Computed values

In the lab, VN (Fm-3m) shows a formation enthalpy of -218 kJ/mol (face centred cubic). At the r2SCAN+rVV10//rev-vdW-DF2 level, rock-salt VN (Fm-3m) (remark: not checked against measurements; has imaginary modes) shows an enthalpy of formation of -1.23 eV/atom. When PtAl2 (Fm-3m) is measured, the formation enthalpy is -252 kJ/mol (quoted from the de Boer and Pretorius compilations). According to r2SCAN+rVV10//rev-vdW-DF2, fluorite-type PtAl2 (Fm-3m) has an enthalpy of formation of -0.93 eV/atom. At the r2SCAN+rVV10//rev-vdW-DF2 level, orthorhombic V4P3 (Cmcm) (remark: not checked against measurements) shows an enthalpy of formation (from solid V and black phosphorus) of -0.95 eV/atom. According to rev-vdW-DF2, monoclinic VP2 (C2/m) (remark: not checked against measurements) has an enthalpy of formation (from solid V and black phosphorus) of -0.66 eV/atom. At the rev-vdW-DF2 level, Pd2B (Pnnm) (remark: not checked against measurements; counts from a falsely ferromagnetic state of an element) shows an enthalpy of formation of -0.26 eV/atom. When Cu9Al4 (P-43m) is measured, the formation enthalpy is -294 kJ/mol (298 K). At the r2SCAN+rVV10//rev-vdW-DF2 level, Cu9Al4 (P-43m) shows an enthalpy of formation of -0.23 eV/atom. At the rev-vdW-DF2 level, orthorhombic Zr2P (Cmmm) (remark: not checked against measurements) shows an enthalpy of formation (from solid Zr and black phosphorus) of -1.13 eV/atom. According to RPBE//rev-vdW-DF2, rhombohedral ZrBr (R-3m) (remark: not checked against measurements) has an enthalpy of formation (from solid Zr and Br₂ gas) of -0.96 eV/atom.